Simulation summary

Crystal  Space group  Case  observed  Functional  Calculated largest energy gap near the Fermi level [eV]  Calculated E_gap (HOMO-LUMO) [eV]
BiPbO2Cl  P21/m  germanium atom occupying a bismuth lattice site, 1 in 8  undoped BiPbO2Cl (alloy, I4/mmm): band gap 2.55 eV (optical absorption edge)  mBEEF  1.396  1.396
In4S5Br  -  2D sheet, far pair  -  WC  1.338  0.117